DFT results

r2SCAN+D3(BJ) run on C14H10 in P21 finished: cell volume per atom = 9.4 Å³ per atom [observed: volume = 10.09 Å³/atom (diffraction)]